Within MACE-MPA-0 (machine-learned potential), LuCo (Cmcm) is found to have a bulk modulus K of 79 GPa.

Within PET-MAD-S 1.6 (machine-learned potential), Ba<sub>2</sub>Pt<sub>2</sub>Pd<sub>2</sub>As<sub>3</sub> (I-4m2) is found to have a bulk modulus K of 91 GPa.

Cd<sub>2</sub>TeCl<sub>2</sub> (P-3m1) was studied in DFT-LDA, where its bulk modulus K equals 42 GPa.

Within r2SCAN meta-GGA, TlTaO<sub>4</sub> (P2/c) is found to have a bulk modulus K of 156 GPa.

Within DFT (PBEsol), TaRu<sub>3</sub> (Pm-3m) is found to have a bulk modulus K of 303 GPa.

Lu<sub>5</sub>BiSe<sub>4</sub> (Immm) was studied in r2SCAN meta-GGA, where its bulk modulus K equals 83 GPa.

ordered Hf<sub>0.5</sub>Zr<sub>0.5</sub>Mg<sub>2</sub> (Immm) was studied in MACE-MPA-0 (machine-learned potential), where its bulk modulus K equals 57 GPa.

Within DFT (PBEsol), MnFe<sub>3</sub>Ga<sub>4</sub> (P4/mmm) is found to have a bulk modulus K of 185 GPa.

Sc<sub>4</sub>PtNi<sub>2</sub>Ga (R-3m) was studied in r2SCAN meta-GGA, where its bulk modulus K equals 116 GPa.

Within DFT (PBEsol), Re<sub>3</sub>Pt<sub>5</sub> (Cmmm) is found to have a bulk modulus K of 329 GPa.

CoFe7 (Fm-3m) was studied in SevenNet-0 (machine-learned potential) (remark: doubtful: the cell is unstable against strain in DFT), where its bulk modulus K equals 138 GPa.

Y3GaO (Pm-3m) was studied in DFT-LDA, where its bulk modulus K equals 100 GPa.

Mn<sub>5</sub>Sn<sub>2</sub>Si (Cmmm) was studied in PET-OMat-S (machine-learned potential), where its bulk modulus K equals 153 GPa.

Within MACE-MPA-0 (machine-learned potential), ZrPd<sub>5</sub>In (P4/mmm) is found to have a bulk modulus K of 117 GPa.

Within PET-MAD-S 1.6 (machine-learned potential), BeCd<sub>6</sub>Se<sub>5</sub>Te<sub>2</sub> (R3m) is found to have a bulk modulus K of 47 GPa.

Within rev-vdW-DF2, ZnBr<sub>2</sub> (P-3m1) is found to have a bulk modulus K of 24 GPa.

Mg2SiSe4 (Fd-3m) was studied in DFT (PBEsol), where its bulk modulus K equals 64 GPa.

In the lab, U3Si (I4/mcm) shows a bulk modulus of 101.8 GPa. U3Si (I4/mmm) was studied in MACE-MPA-0 (machine-learned potential), where its bulk modulus K equals 152 GPa.

Rb<sub>2</sub>GeSb<sub>2</sub> (Ibam) (lattice parameters set to Rb<sub>2</sub>SnSb<sub>2</sub> values) was studied in r2SCAN meta-GGA, where its bulk modulus K equals 11 GPa.

Measurements on CdS (P63mc) find a bulk modulus of 61.5 GPa. CdS (P42/mnm) was studied in PET-OMat-S (machine-learned potential), where its bulk modulus K equals 49 GPa.

triclinic ordered CuTe0.25Se0.25S1.5 (P1, No. 1) was studied in PET-OMat-S (machine-learned potential), where its bulk modulus K equals 51 GPa.

Rh2NiCuAl4 (Amm2) (on the lattice of Co2NiCuAl4) was studied in DFT (PBEsol), where its bulk modulus K equals 257 GPa.

FeCoPd<sub>4</sub>Cu<sub>10</sub> (C2/m) was studied in PET-OMat-S (machine-learned potential), where its bulk modulus K equals 150 GPa.

Within SevenNet-l3i5 (machine-learned potential), Rh<sub>3</sub>Co<sub>4</sub>Ni (Pm) is found to have a bulk modulus K of 234 GPa.

Within PET-MAD-S 1.6 (machine-learned potential), Au<sub>5</sub>SbS<sub>4</sub> (P-1) is found to have a bulk modulus K of 39 GPa.

Al<sub>2</sub>GeS (I-42d) (pressure: 4 GPa) was studied in DFT (PBEsol), where its bulk modulus K equals 83 GPa.

Nb<sub>4</sub>Mn<sub>3</sub>Fe (Pmmm) was studied in PET-OMat-S (machine-learned potential), where its bulk modulus K equals 193 GPa.

Within DFT-LDA, ordered Li<sub>3</sub>As<sub>0.5</sub>P<sub>0.5</sub> (P-6m2) is found to have a bulk modulus K of 42 GPa.

When MoN (δ, hexagonal) is measured, the bulk modulus is 345 GPa. MoN (Pnma) was studied in r2SCAN meta-GGA, where its bulk modulus K equals 347 GPa.

V4Co (Fmmm) (at 12 GPa) was studied in r2SCAN meta-GGA, where its bulk modulus K equals 253 GPa.

Within MACE-MPA-0 (machine-learned potential), Nb<sub>2</sub>CuAl<sub>3</sub> (R-3m) is found to have a bulk modulus K of 145 GPa.

Within MACE-MPA-0 (machine-learned potential), Mg<sub>4</sub>PdCu<sub>2</sub> (R-3m) is found to have a bulk modulus K of 54 GPa.